Calculated properties

crystal	space group	system	theory	result	lab value
Ge3Si5	P3m1	neutral Ge vacancy (site 1 of 3), 32-atom cell, Ge-rich	GGA-PBEsol	formation energy E_f 3.14 eV	-
hexagonal FeTe	P63/mmc, hexagonal	(11-20) surface, d_slab = 8.0 Å	GGA-PBEsol	specific surface energy 0.94 J/m^2	-
rhombohedral InGaS2	R3m, rhombohedral	atomically thin sheet, 2 monolayers	LDA	hole effective mass (harmonic mean over directions) 3.226 m0	-
rhombohedral Ga5P2As3	R3m, rhombohedral	(11-20) surface, d_slab = 7.9 Å	r²SCAN	theoretical lowest direct bandgap 1.879 eV	bulk GaAs0.6P0.4 (alloy, F-43m): band gap = 1.91 eV (300 K)
monoclinic GaSe	C2/m, monoclinic	-	rev-vdW-DF2	electron effective mass m* 0.23 m0	GaSe (phase not stated): electron mass = 0.3 m_e (along c, direct-gap conduction band minimum)
trigonal Te	P3121	(0001) surface, 9.9 Å film	GGA-PBE	WF 4.47 eV	Te (hexagonal, P3121): work function = 4.95 eV
TaNbC2	P-6m2	(11-20) surface, 6.1 Å film	GGA-PBEsol	WF 3.49 eV	-
tetragonal GeSiO4	P-421m, tetragonal	(100) surface, d_slab = 6.5 Å	GGA-PBEsol	mean nearest-neighbor separation 1.772 Å; film thickness (nucleus to nucleus) 6.242 Å; closest atom–atom distance 1.710 Å	-